DFT results

Calculations on the (100) facet of Ir1 Pd3 Pt4 (I4/mmm) (7.8 Å slab) with r²SCAN yield a density of states within about 0.2 eV of the Fermi level of 1.601 states/eV per atom.
With GGA-PBEsol, we obtain for a neutral germanium monovacancy (V<sub>Ge</sub>) in Ba2 Ge1 Ni1 (R3m) (28-atom supercell, elemental reference states) a formation energy of 2.24 eV.
Calculations on the (110) surface of Heusler YCu2In (Fm-3m) (4.6 Å film) with r²SCAN yield a surface energy of 1.25 J/m².
Calculations on Ti6AuAs2 (P-62m) with GGA-PBEsol (remark: without LO-TO splitting) yield a highest zone-center phonon of 314 cm⁻¹.
With GGA-PBEsol, we obtain for the (10-11) facet of Co6 Ge6 Li1 (P6/mmm) (11.2 Å slab) a calculated band gap of 0.00 eV.
Calculations on Sc4RhPt2Zn (R-3m) with LDA yield a density of states within about 0.2 eV of the Fermi level of 0.605 states/eV per atom.
Calculations on a neutral aluminum monovacancy (V<sub>Al</sub>) (site 2 of 2) in Al3 Sc1 Zr12 (P4/mmm) (32-atom supercell, elemental reference states) with r²SCAN yield a formation energy of 3.76 eV.
With LDA, we obtain for a slab cut parallel to the (001) plane of K1 Na1 Se2 Zn1 (slab thickness of about 8 Å, surface indexed in the ordered cell) a calculated band gap of 1.78 eV.
Calculations on lead at the tin position (Pb<sub>Sn</sub>) in Ba3 O7 Sn2 (I4/mmm) (1 out of 4) with r2SCAN+rVV10 (remark: doubtful: it includes the strain energy of another functional's geometry) yield a substitution energy of 2.94 eV.
With rVV10, we obtain for a sheet of ZrWMoS6 (Cm) (2 layers) an ionization energy of 6.12 eV.
Calculations on the (100) surface of LuFe2Si2 (I4/mmm) (5.8 Å film) with HSE12s yield a magnetic moment of 1.21 μB per atom.
Calculations on Mo1 O4 Zr1 (I4<sub>1</sub>/amd) with r²SCAN yield an electron effective mass of 0.96 electron masses.
With r²SCAN, we obtain for chlorine at the selenium position (Cl<sub>Se</sub>) (site 1 of 2) in Se2 Te1 Zn3 (P3m1) (1 out of 8) a substitution energy of 1.30 eV.
Calculations on lithium at the gold position (Li<sub>Au</sub>) in Ag7 Au2 Sn3 (Amm2) (1 out of 6) with PET-OMat-S (machine-learned potential) yield a substitution energy of -0.72 eV.
Calculations on Fe1 Ru1 Sc10 (P-1) with HSE yield a volume of 22.1 Å³ per atom.
With LDA, we obtain for the (110) facet of Ru5 Ta4 Zn1 (P4/mmm) (8.9 Å slab) (remark: doubtful) a density of states within about 0.2 eV of the Fermi level of 0.591 states/eV per atom.
Calculations on Cl substituting for S in Pd2AgS3 (P-3m1) (1 in 18) with r²SCAN yield a substitution energy of -0.42 eV.
With BLYP, we obtain for a neutral magnesium interstitial (Mg<sub>i</sub>) in Mg1 Se1 Te3 Zn3 (Cm) (32-atom host supercell) a calculated widest gap near the Fermi level of 0.572 eV and a calculated gap between filled and empty levels of 0.572 eV.
With SCAN, we obtain for Al2 In1 (P-3m1) a density of states within about 0.4 eV of the Fermi level of 0.405 states/eV per atom.
Calculations on La1 Si1 Zn1 (F222) with HSE yield a volume of 22.4 Å³ per atom.
Calculations on Mo1 S1 Se1 (Pmmn) with rVV10 yield a calculated band gap of 0.74 eV. Experiment gives Mo1 S1 Se1 (P3m1) an optical gap of 1.78 eV (film, 1 layer, 0 K, photoluminescence of the neutral exciton).
Calculations on the (100) facet of Fe2 Sn1 U2 (P4/mbm) (3.6 Å slab) with SOGGA (remark: doubtful) yield a density of states within about 0.2 eV of the Fermi level of 2.204 states/eV per atom, a spin polarisation near the Fermi level of 61.45 % and a largest spin moment on one atom of 1.940 μB.
Calculations on the (100) surface of RhPt3 (I4/mmm) (5.8 Å film) with HSE (remark: doubtful: it includes the strain energy of another functional's geometry) yield a surface energy of 2.12 J/m².
With HSE12s, we obtain for the (100) surface of HgC4N2H4Br2 (C2/m) (6.0 Å film) a calculated smallest direct gap of 3.272 eV.